Crystal, Symmetry, System, Functional, Remark, Result, observed
ordered Sn0.5Si2.5As4, Pm, -, r2SCAN, -, density 4.239 g/cm³; average nearest-neighbor distance ⟨d_NN⟩ 2.373 Å; lattice parameter along the a axis 10.04 Å; cell parameter along the b axis 3.757 Å; c-axis lattice parameter 10.15 Å; conventional unit cell angle β 118.7 °, -
LuZr2N3, I4/mmm, -, r2SCAN-L, -, E_form -1.92 eV atom⁻¹, -
Cd5HgTe6, P31m, -, r2SCAN+D3(BJ)-ATM, -, directionally averaged hole effective mass (harmonic mean) 0.208 m_0, -
Fe3GaSi2 (iron gallium silicide), P6/mmm, +1.6% biaxial strain in the (0001) plane, PBEsol+DMFT, -, maximum dynamically screened moment of a d shell in the paramagnetic state 1.084 Bohr magnetons; max. d-shell μ_inst 1.941 Bohr magnetons; effective mass enhancement 2.774, -
Cu2GaScS4 (copper gallium scandium sulfide), I-42m, on the lattice of Cu2GaAlS4, r2SCAN, -, average nearest-neighbor distance ⟨d_NN⟩ 2.269 Å; average Sc-site bond length (4 nearest neighbors) 2.415 Å, -
intermetallic NbIr5Al4, P4/mmm, -, HSE12+SOC, -, electronic density of states near the Fermi level (within about 0.2 eV) 0.154 states/eV per atom, -
intermetallic AuAg2Sn, P4/mmm, -, N12, -, theoretical bandgap 0.00 eV, -
La4 O3 Se1, Pm-3m, -, HSEsol, -, electronic density of states near the Fermi level (within about 0.4 eV) 0.396 states/eV per atom, -
Al2 As1 In3 N4, R3m, "-3% biaxial strain in the (10-10) plane, other dimensions held", WC, -, theoretical bandgap 0.00 eV, -
CaReF6 (calcium rhenium fluoride), R-3, +2% biaxial strain in the (11-20) plane, HSEsol, -, theoretical bandgap 3.84 eV, -
Mg3SSeTe, Cm, -, r2SCAN, -, static ε_r 7.0, -
intermetallic YZn2Ga, Amm2, -, r2SCAN+SOC, -, volume per atom 18.2 A^3/atom, -
RbYTe2 (rubidium yttrium telluride), R-3m, -, PBEsol, without LO-TO splitting, top zone-centre optical mode 180 cm⁻¹, -
TiF (titanium fluoride), R-3m, -, LDA, -, electronic density of states near the Fermi level (within about 0.2 eV) 0.338 states/eV per atom; average Fermi velocity 1.638 10⁵ m/s, -
CrB-type SrSi, Cmcm, -, HISS, -, volume per atom 27.4 A^3/atom, volume = 27.64 Å³/atom (diffraction)
CaY2Ag2Au, I4mm, -, r2SCAN, without LO-TO splitting, top zone-centre optical mode 195 cm⁻¹, -
Al3N2P, P3m1, +3% shear strain between [0001] and [11-20], PBEsol, without LO-TO splitting, top zone-centre optical mode 745 cm⁻¹, -
GeCu2O4, C2/c, -, HSE06, -, distance from Cu to its farthest first-shell neighbor 1.939 Å, -
In2SnS, I-42d, -, PET-OMat-S (machine-learned potential), without LO-TO splitting, top zone-centre optical mode 207 cm⁻¹, -
Hg5 Mn1 Se2 Te4, P3m1, -, LDA, not the ground state, E_form -0.11 eV atom⁻¹, -
ZnMoN2, P63/mmc, -1.5% biaxial strain in the (10-10) plane, HSE06, -, c-axis lattice parameter 10.53 Å; density 8.309 g/cm³; average nearest-neighbor distance ⟨d_NN⟩ 2.098 Å; shortest Zn–neighbor distance in the first coordination shell 2.144 Å; distance from Zn to its farthest first-shell neighbor 2.171 Å; out-of-plane strain ε_⊥ for the (10-10) orientation 0.947 %, -
Sr2NiCuAs2, P-6m2, -, LDA, -, electronic density of states near the Fermi level (within about 0.2 eV) 0.518 states/eV per atom, -
CuAl2-type Ta2Ni, I4/mcm, -2% biaxial strain in the (100) plane, SevenNet-l3i5 (machine-learned potential), without LO-TO splitting, top zone-centre optical mode 336 cm⁻¹, -
TiTaMo4, Cmmm, -, PET-MAD-S 1.6 (machine-learned potential), without LO-TO splitting, top zone-centre optical mode 265 cm⁻¹, -